{"formula": "NaAgAl₂S₂Te₂", "sg": "C2, no. 5", "xc": "PET-OMAD-S (machine-learned potential)", "mean atomic volume [Å^3/atom]": 25.6}
{"formula": "KAgCl2", "sg": "R-3m", "xc": "LDA", "mean atomic volume [Å^3/atom]": 32.8}
{"formula": "Heusler MnFe₂Si", "case": "uniaxially strained by -1.5% along [001]", "xc": "AM05", "mean atomic volume [Å^3/atom]": 10.5, "experimental value": "unstrained MnFe2Si (Fm-3m): volume 10.92 Å³/atom (diffraction)"}
{"formula": "ZrGe₂", "sg": "Cmcm, no. 63", "xc": "r²SCAN", "mean atomic volume [Å^3/atom]": 18.3, "experimental value": "volume 17.78 Å³/atom (diffraction)"}
{"formula": "Mg₂Pb₃S₅", "sg": "R3̄m, no. 166", "case": "uniaxially strained by -2% along [11̄00]", "xc": "GGA-PBEsol", "mean atomic volume [Å^3/atom]": 22.2}
{"formula": "stannite Cu₂ZnGeSe₄", "case": "uniaxially strained by -2.4% along [100]", "xc": "HSE", "mean atomic volume [Å^3/atom]": 22.0, "experimental value": "unstrained Cu2ZnGeSe4 (I-42m): volume 21.73 Å³/atom (diffraction)"}
{"formula": "Zr₂S₃Te", "sg": "P3m1, no. 156", "xc": "rev-vdW-DF2", "mean atomic volume [Å^3/atom]": 24.4}
{"formula": "MgYZnGe₂", "sg": "P3m1, no. 156", "xc": "HSE", "mean atomic volume [Å^3/atom]": 21.7}
{"formula": "RbCuC₂", "sg": "P4₂/mmc, no. 131", "xc": "GGA-PBEsol", "mean atomic volume [Å^3/atom]": 24.3, "experimental value": "volume 25.13 Å³/atom (diffraction)"}
{"formula": "ilmenite-type ZnGeO3", "sg": "R-3", "case": "-1.5% biaxial strain in the (11-20) plane", "xc": "GGA-PBEsol", "mean atomic volume [Å^3/atom]": 9.7}
{"formula": "AuGaTe₂", "sg": "P1, no. 1", "xc": "r2SCAN-L", "remark": "doubtful: it relaxed to a cell whose proportions differ from the given one's by over 8%", "mean atomic volume [Å^3/atom]": 31.4}
{"formula": "ZrPdIn", "sg": "Cmcm, no. 63", "xc": "r2SCAN+D3(BJ)-ATM", "mean atomic volume [Å^3/atom]": 19.2}
{"formula": "Nb₄Rh₄Sn₃Sb", "sg": "P4̄3m, no. 215", "case": "-1% (111) biaxial strain", "xc": "r2SCAN+SOC", "mean atomic volume [Å^3/atom]": 19.4}
{"formula": "WP2", "sg": "C2/m", "case": "-3% uniaxial strain along [100]", "xc": "SG4", "mean atomic volume [Å^3/atom]": 14.1, "experimental value": "unstrained WP2 (C2/m): volume 14.60 Å³/atom (diffraction)"}
{"formula": "BaSrSc₄S₄Se₄", "sg": "C222, no. 21", "case": "under 4 GPa pressure", "xc": "PET-OMAD-S (machine-learned potential)", "mean atomic volume [Å^3/atom]": 24.9}
{"formula": "Cu₂GaAlSe₄", "sg": "I4̄2m, no. 121", "xc": "WC", "mean atomic volume [Å^3/atom]": 21.6}
{"formula": "Hf₅Co", "sg": "P4/mmm, no. 123", "xc": "BEEF-vdW", "mean atomic volume [Å^3/atom]": 20.1}
{"formula": "LaAg₂Al₂", "sg": "I4/mmm, no. 139", "case": "uniaxially strained by +3% along [110]", "xc": "r2SCAN+D3(BJ)+SOC", "mean atomic volume [Å^3/atom]": 21.3}
{"formula": "In2AlBN4", "sg": "I-4", "xc": "GGA-PBEsol", "mean atomic volume [Å^3/atom]": 11.1}
{"formula": "BeZnSeTe", "sg": "R3m, no. 160", "xc": "GGA-PBEsol", "mean atomic volume [Å^3/atom]": 22.1}
{"formula": "W3TaSi2C6", "sg": "P3m1", "xc": "r²SCAN", "mean atomic volume [Å^3/atom]": 12.2}
{"formula": "MgCd3Se2Te2", "sg": "Amm2", "xc": "PET-MAD-S 1.6 (machine-learned potential)", "mean atomic volume [Å^3/atom]": 31.4}
{"formula": "AlB₄N₅", "sg": "I4̄m2, no. 119", "case": "under 7.5 GPa pressure", "xc": "PET-MAD-S 1.6 (machine-learned potential)", "mean atomic volume [Å^3/atom]": 6.5}
{"formula": "CdHgZn₂S₄", "sg": "Amm2, no. 38", "xc": "GGA-PBEsol", "mean atomic volume [Å^3/atom]": 21.9}
{"formula": "AlGaP₂Te₆Se₂", "sg": "P1, no. 1", "xc": "r2SCAN+D3(BJ)-ATM", "mean atomic volume [Å^3/atom]": 31.0}
{"formula": "VAu4", "sg": "C2/m", "xc": "HISS", "mean atomic volume [Å^3/atom]": 17.4}
{"formula": "WNi6Zn", "sg": "P4/mmm", "case": "-1% biaxial strain in the (001) plane", "xc": "HSE", "mean atomic volume [Å^3/atom]": 11.2}
{"formula": "AgSrAs", "sg": "P4/nmm, no. 129", "xc": "r²SCAN", "mean atomic volume [Å^3/atom]": 24.5, "experimental value": "AgSrAs (P63/mmc): volume 24.55 Å³/atom (diffraction)"}
{"formula": "La₂NiCuC", "sg": "P4/mmm, no. 123", "xc": "PET-OMat-S (machine-learned potential)", "mean atomic volume [Å^3/atom]": 20.6}
{"formula": "TiV₂Ru", "sg": "F4̄3m, no. 216", "case": "under 3 GPa pressure", "xc": "AM05", "mean atomic volume [Å^3/atom]": 13.3}
{"formula": "Te₂Se", "sg": "R3m, no. 160", "xc": "rev-vdW-DF2", "mean atomic volume [Å^3/atom]": 30.6}
{"formula": "Ca₄O₃", "sg": "P4̄3m, no. 215", "xc": "AM05", "mean atomic volume [Å^3/atom]": 20.9}